Calculated properties

When LaFe2AsN (#63) is calculated with PET-OMat-S (machine-learned potential), the formation energy is -0.74 eV per atom.
When Ti2TaW3 (#156) is calculated with EAM (force field) (remark: without LO-TO splitting), the highest zone-center phonon is 311 cm⁻¹.
We ran SCAN on neutral interstitial hydrogen in Ge2SiC3 (#8) (pure-element reservoirs, 36-atom supercell) (remark: doubtful: it includes the strain energy of another functional's geometry) and found that its formation energy is 2.02 eV.
We ran DFT (PBEsol) on Hf2Zr2TaNbN6 (#38) and found that its calculated band gap is 0.00 eV.
When a (110)-oriented Ge2N2O surface (#36) (slab thickness = 14.8 Å) is calculated with vdW-DF-cx, the electron affinity is 4.53 eV.
We ran AM05 on a (11-20)-oriented Ga3B2As4Sb surface (#160) (slab thickness = 7.7 Å) and found that its electron affinity is 3.91 eV.
When a (100) film of Ga2Al3As5 (about 8 Å thick ({110} on the underlying cubic axes), with Sb for the outermost As) is calculated with DFT (PBE), the electron affinity is 3.99 eV.
We ran PET-OMat-S (machine-learned potential) on Pt2GeSi (#11) and found that its bulk modulus is 154 GPa.
We ran HSE06@PBE on a (100)-oriented In3Ga2AlP6 surface (#5) (slab thickness = 12.0 Å) and found that its calculated smallest direct gap is 1.913 eV.
We ran r2SCAN meta-GGA on Hf4CN3 (#221) and found that its density of states within about 0.4 eV of the Fermi level is 0.272 states/eV per atom.
We ran DFT (PBE) on Ti3Co3Si2Ge (#174) and found that its volume is 13.2 Å³ per atom.
We ran DFT-LDA on the (11-20) surface of HfTiN2 (P-6m2) (7.5 Å film) and found that its mean distance to the nearest neighbour is 2.051 Å, its distance between the film's outermost nuclei is 6.063 Å and its shortest distance between two atoms is 1.944 Å.
When GeCSi6 (#6) is calculated with optB88-vdW, the density of states within about 0.4 eV of the Fermi level is 0.064 states/eV per atom and the energy of mixing from GeSi3 and CSi3 in the P2/m structure is 14.77 meV/atom.
We ran MACE-MPA-0 (machine-learned potential) on indium substituting for gallium (site 1 of 4) in Ga4TeSe2S (#156) (1/16 substitution) (remark: doubtful: it includes the strain energy of another functional's geometry) and found that its substitution energy is 0.43 eV.
When a neutral I interstitial in CsIO3 (R3m) (35-atom cell) is calculated with r2SCAN meta-GGA, the largest shift of a host atom is 2.007 Å.
We ran DFT (PBEsol) on the (010) surface of Pt3Au2Ag (Amm2) (5.5 Å film) and found that its calculated band gap is 0.00 eV.
When a neutral In interstitial in In3SbBi2 (Pmm2) (24-atom cell) is calculated with DFT-LDA, the density of states within about 0.4 eV of the Fermi level is 0.380 states/eV per atom.
When indium substituting for gold in Au2Cu (#164) (1/18 substitution) is calculated with DFT (PBEsol) (remark: doubtful), the substitution energy is -0.22 eV.
We ran DFT (PBE) on a (001)-oriented tetragonal γ-LiAlO2 surface (slab thickness = 7.9 Å) and found that its mean distance to the nearest neighbour is 1.768 Å, its distance between the film's outermost nuclei is 6.447 Å and its shortest distance between two atoms is 1.676 Å.
We ran r2SCAN meta-GGA on the neutral silicon vacancy (site 2 of 3) in SrSi2 (#62) (24-atom supercell, Si-rich conditions) (remark: doubtful: it includes the strain energy of another functional's geometry) and found that its formation energy is 1.25 eV.
When Ta3Nb3C5N (#6) is calculated with r2SCAN meta-GGA, the formation energy is -0.44 eV per atom.
We ran RPBE on SnGe (#51) (remark: doubtful) and found that its density of states within about 0.2 eV of the Fermi level is 0.099 states/eV per atom.
We ran Stillinger-Weber (force field) on Cd5HgSe3Te3 (#8) and found that its lowest optical phonon at the zone centre (negative if imaginary) is 57.26 cm⁻¹.
When a neutral silicon-on-carbon antisite (next to 1 Hf and 3 Si) in HfSi4C5 (#82) (pure-element reservoirs, 40-atom supercell) is calculated with revTPSS (remark: doubtful: it includes the strain energy of another functional's geometry), the formation energy is 3.00 eV.
When cubic ZrC is calculated with r2SCAN meta-GGA, the volume is 13.1 Å³ per atom. In the lab, it shows a volume of 12.98 Å³/atom (298 K, diffraction).
We ran r2SCAN meta-GGA on Ti2TaPd3Si2Ge (#6) and found that its density of states within about 0.4 eV of the Fermi level is 0.535 states/eV per atom and its energy of mixing from Ti2TaPd3Ge3 and Ti2TaPd3Si3 in the Amm2 structure is -3.063 meV/atom.
When the (001) surface of Ga2Al2SiO8 (C2/m) (14.9 Å film) is calculated with DFT (PBEsol), the ionization energy is 6.61 eV.
When a (11-20)-oriented Ni2AuIn2 surface (#156) (slab thickness = 6.4 Å) is calculated with DFT (PBEsol), the surface energy is 1.19 J/m².
We ran DFT-LDA on In4P2AsSb (#6) and found that its volume is 27.7 Å³ per atom.
When a sheet of BiSbSe2Te (#166) (3-layer slab) is calculated with HSE06 hybrid DFT, the calculated band gap is 0.78 eV. In experiments on bulk BiSbSe2Te (alloy, R-3m), the band gap is 0.16 eV (300 K, onset of infrared transmittance).
We ran HSE06@PBE on a sheet of InBr3 (#12) (1-layer) and found that its calculated band gap is 4.03 eV.
When MnSn2 (I4/mcm) is calculated with DFT (PBEsol), the volume is 18.7 Å³ per atom. Measurements on it find a volume of 19.94 Å³/atom (157 K, diffraction).